Computed values

Calculations on vacancy-ordered double perovskite Cs2TeI6 (based on the r²SCAN-rVV10 crystal structure) with DD-r²SCANH with spin-orbit coupling yield a calculated E_g^dir of 2.30 eV.

In the lab, BaS (Fm-3m) shows a smallest direct gap of 3.94 eV (NaCl type, single crystal, 2 K, direct gap at X point). With PBE0, we obtain for rock-salt BaS (Fm-3m) a calculated E_g^dir of 3.96 eV.

With HSE, we obtain for Li2SiO3 (Cmc21) a calculated E_g^dir of 7.48 eV.

Calculations on rock-salt EuSe (Fm-3m) with PBE0 yield a calculated E_g^dir of 1.94 eV.

Calculations on CaCl2-type CaBr2 (Pnnm) with HSE yield a calculated E_g^dir of 5.87 eV.

Calculations on Ca10Ge16B6O51 (Pba2) with HSEsol yield a calculated E_g^dir of 5.17 eV.

With G0W0 from r²SCAN, we obtain for Cs2AgBiCl6 double perovskite (based on the r²SCAN-rVV10 crystal structure) a calculated E_g^dir of 4.56 eV.

With r²SCANh, we obtain for Rb2CO3 (P21/c) a calculated E_g^dir of 5.03 eV.

With revPBE, we obtain for pyrochlore La2Hf2O7 (Fd-3m) a calculated E_g^dir of 4.24 eV.

With vdW-DF3-opt2, we obtain for wurtzite-derived Zn2PN3 a calculated E_g^dir of 3.33 eV.

With HSE, we obtain for hexagonal YAlO3 a calculated E_g^dir of 5.71 eV.

In the lab, InGaO3 (β-Ga2O3 type, C2/m) shows a band gap of 3.3 eV (approximate). Calculations on InGaO3 II with r²SCANh yield a calculated E_g^dir of 3.39 eV.

In experiments on CuGeO3 (dehydrated dioptase type, R-3), the band gap is 3.47 eV (powder, 300 K, UV-VIS reflectance). Calculations on orthorhombic CuGeO3 with PBE+D3 yield a calculated E_g^dir of 1.04 eV.

As measured, MgBr2 (P-3m1) has a band gap of 8.2 eV. With HSE, we obtain for MgBr2 (P-3m1) a calculated E_g^dir of 5.76 eV.

In experiments on CsDyCdSe3 (Cmcm), the band gap is 2.51 eV (single crystal, (001) face). Calculations on CsDyCdSe3 (Cmcm) with HSE (remark: 4f levels left out) yield a calculated E_g^dir of 3.07 eV.

Measurements on TlSe (I4/mcm) find a smallest direct gap of 0.99 eV (in the basal plane, polarised optical measurement). Calculations on tetragonal TlSe (I4/mcm) (based on the r²SCAN-rVV10 crystal structure) with PBE0 yield a calculated E_g^dir of 1.67 eV.

With B3LYP, we obtain for BaY2ZnO5 (Pnma) a calculated E_g^dir of 5.15 eV.

In experiments on Bi2S3 (Pnma), the smallest direct gap is 1.7 eV (electrodeposited film). With PBE0, we obtain for bismuthinite (Bi2S3) (based on the r²SCAN-rVV10 crystal structure) a calculated E_g^dir of 2.61 eV.

In the lab, GaTe (C2/m) shows a band gap of 1.8 eV (layered, 0 K). With LAK, we obtain for monoclinic GaTe (C2/m) a calculated E_g^dir of 1.30 eV.

With r²SCAN0, we obtain for vacancy-ordered double perovskite Rb2TeBr6 (Fm-3m) a calculated E_g^dir of 3.63 eV.

Calculations on NbBr5 (P-1) with optB86b-vdW yield a calculated E_g^dir of 1.56 eV.

As measured, SrTiO3 (Pm-3m) has a smallest direct gap of 3.77 eV (cubic perovskite, single crystal, 300 K, spectroscopic ellipsometry). Calculations on cubic SrTiO3 with vdW-DF3-opt2 yield a calculated E_g^dir of 2.20 eV.

As measured, CsSmCdSe3 (Cmcm) has a band gap of 2.47 eV (single crystal, (010) face). With LC-ωPBE, we obtain for CsSmCdSe3 (Cmcm) (based on the r²SCAN-rVV10 crystal structure) (remark: 4f levels left out) a calculated E_g^dir of 7.68 eV.

With an optimally tuned hybrid with spin-orbit coupling, we obtain for Cs2Ag2TiS4 (P42/mcm) (based on the r²SCAN-rVV10 crystal structure) a calculated E_g^dir of 3.48 eV.

Measurements on KBr (Fm-3m) find a band gap of 7.5 eV. Calculations on rock-salt KBr (Fm-3m) with revTPSS yield a calculated E_g^dir of 4.77 eV.

Calculations on cubic Cs2AgSbCl6 (based on the r²SCAN-rVV10 crystal structure) with DD-r²SCANH with spin-orbit coupling yield a calculated E_g^dir of 3.95 eV.

As measured, GeSe (Pnma) has a smallest direct gap of 1.15 eV (single crystal, room-temperature absorption). Calculations on α-GeSe (Pnma) with OFR2 yield a calculated E_g^dir of 0.90 eV.

With LC-ωPBE, we obtain for pyrophanite (MnTiO3) (geometry: r2SCAN+U) a calculated E_g^dir of 8.95 eV.

Calculations on La2MgTiO6 (P21/c) with PBE0 yield a calculated E_g^dir of 5.77 eV.

As measured, Mg2Ge (Fm-3m) has a smallest direct gap of 1.64 eV. Calculations on antifluorite Mg2Ge (Fm-3m) (geometry optimized with r2SCAN) with TASK yield a calculated E_g^dir of 2.67 eV.

Calculations on Ba(N3)2 (P21/m) with r²SCANh yield a calculated E_g^dir of 5.01 eV.

Calculations on SrZrO3 (Pnma) (on the r2SCAN structure) with G0W0 from r²SCAN yield a calculated E_g^dir of 5.92 eV.